LaNi3In6 (Pmmn): theory against experiment

Volume. In the lab it is 20.12 Å³/atom (diffraction). Calculations give 20.59 Å³/atom with PBE and 20.11 Å³/atom with r2SCAN.